First-principles data

Task: estimate the HISS result for zinc-blende CdTe (on the r2SCAN+rVV10 structure).
Answer: calculated Eg 1.90 eV
Experimentally, it has a band gap of 1.5 eV (sphalerite, at Γ).

Q: What does HSE06+D3 give for HgBaSe2 (Pmc2_1)?
A: The calculated Eg is 1.59 eV.
Experiment gives it a band gap of 1.56 eV (optical diffuse reflectance spectroscopy).

Task: estimate the r²SCAN0 result for Bi2Mg2Ca (P-3m1) (on the r2SCAN+rVV10 structure).
Answer: calculated Eg 2.03 eV

Task: estimate the HSEsol result for langasite-type TaGa3Sr3Si2O14.
Answer: calculated Eg 5.87 eV

Task: estimate the r²SCAN, corrected for spin-orbit coupling result for FeLa4Sb2S10 (Pbcm).
Answer: calculated Eg 0.39 eV
As measured, FeLa4Sb2S10 (phase not stated) has an optical gap of 1.0 eV.

Q: What does HSE06, corrected for spin-orbit coupling give for carlinite (Tl2S)?
A: The calculated Eg is 1.09 eV.
In experiments on Tl2S (R3), the band gap is 1.12 eV (anti-CdI2-type superstructure, optical absorption).

Q: What does DFT-PBE give for jalpaite (CuAg3S2)?
A: The calculated Eg is 0.23 eV.
In experiments on CuAg3S2 (I41/amd), the optical gap is 1.05 eV (jalpaite, I41/amd, optical reflectance).

Q: What does QSGW give for monoclinic GeP (C2/m) (on the r2SCAN+rVV10 structure)?
A: The calculated Eg is 1.38 eV.
Experimentally, it has a band gap of 0.9 eV.